DFT results

Within r2SCAN, wolframite-type magnesium molybdate (space group No. 13) is found to have an electronic permittivity by r2SCAN of 4.39.

La2Pd4Cu3 (001) (space group No. 12) (slab: large) was studied in the study of adsorption in HSE06 (starting from r²SCAN's structures), where its adsorption energy of CO by HSE06 equals -1.091 eV.

BeHfTe (space group No. 63) was studied in r²SCAN+rVV10, where its elongation of the equilibrium shape equals 1.08, its flatness of the equilibrium shape equals 5.62, its share of the equilibrium shape on its main form of face equals 74 %, its mean surface energy of the equilibrium shape equals 0.51 J/m², its formation energy of a 5 nm particle equals -0.532 eV per atom and its sphericity of the equilibrium shape equals 0.58.

Within r²SCAN+rVV10, TlYTe2 (space group No. 166) is found to have a volume of 34.1 Å³ per atom.

alpha-PbO2-type tin dioxide (space group No. 60) was studied in r²SCAN, Reuss's bound at 300 K, where its Reuss bulk modulus at 300 K by r2SCAN equals 194.3 GPa. In the lab, it shows a bulk modulus of 208 GPa (powder, X-ray diffraction in a diamond anvil cell).

RhHf7Ti16O48 (space group No. 1) was studied in r2SCAN, where its density equals 5.84 g/cm³, its energy above competing phases equals 51 meV/atom and its cohesive energy equals 6.94 eV/atom.

lithium nickel vanadate (LiNiVO4) (space group No. 74) was studied in r²SCAN+U, where its net magnetic moment equals 0.00 μB per atom.

Within r2SCAN, the (131) surface of Zr2TaC2 (space group C2/c) is found to have a work function of 3.69 eV.

The (10-12) surface of InSnS3 (space group P-31m) was studied in r²SCAN+rVV10, where its surface energy equals 0.22 J/m².

Within r²SCAN+rVV10, ZrPdSn (space group No. 216) is found to have a shear modulus of 63 GPa and a Young's modulus of 164 GPa.

Within r²SCAN+D4, TiBiH (space group No. 129) (remark: the magnetic order is undecided) is found to have a largest atomic moment of 0.08 μB, a magnetisation of 0.03 T, a size of the spin polarisation at Fermi level of 7 % and a lead of parallel spins over the best other order of 1 meV per magnetic atom.

B2 strontium oxide was studied in r2SCAN, where its bulk modulus equals 102 GPa. Measurements on SrO (NaCl type, Fm-3m) find a bulk modulus of 91 GPa (mean cation polyhedral modulus, equals crystal's by symmetry).

Within r2SCAN, HfVMo (space group No. 74) is found to have an elongation of the equilibrium shape of 1, a flatness of the equilibrium shape of 1.01, a mean surface energy of the equilibrium shape of 2.619 J/m², a formation energy of a 5 nm particle of 0.202 eV per atom and a sphericity of the equilibrium shape of 0.97.

Ca3La3(BO3)5 (space group No. 186) was studied in r2SCAN, where its flatness of the equilibrium shape equals 1.05.

Within r2SCAN, RuNbO4 (space group No. 12) (spin polarization neglected) is found to have a volume of 11.1 Å³ per atom.

Within r2SCAN, LaCuIn5 (space group No. 123) is found to have a net magnetic moment of 0.00 μB per atom.

Within r²SCAN+rVV10, RhCd8In15Ge8As32 (101) (space group No. 1) is found to have a surface energy of 0.74 J/m².

Within HSE06, CdZnPb2Sb4 (space group No. 82) is found to have a calculated band gap of 0.00 eV.

Within r2SCAN, Li4LaP2 (10-17) (space group No. 166) is found to have a surface energy of 0.77 J/m².

Sr4CaO5 (space group No. 87) was studied in the study of doping limits (r²SCAN, against HSE06's band edges), where its n-type doping limit below the conduction-band bottom equals -0.06 eV and its p-type doping limit above the valence-band top equals 0.26 eV.

Within HSE06, zinc thioaluminate (ZnAl2S4) (space group No. 227) is found to have a calculated least direct gap of 3.46 eV.

SbAsSe3 (space group P21/c) was studied in r²SCAN+rVV10, where its bulk modulus equals 20 GPa.

Sc2CdGe2 (space group P4/mbm) was studied in r2SCAN, where its volume equals 19.4 Å³ per atom.

Within r2SCAN, TmFe3Si2 (30-31) (space group No. 191) is found to have a work function of 3.86 eV.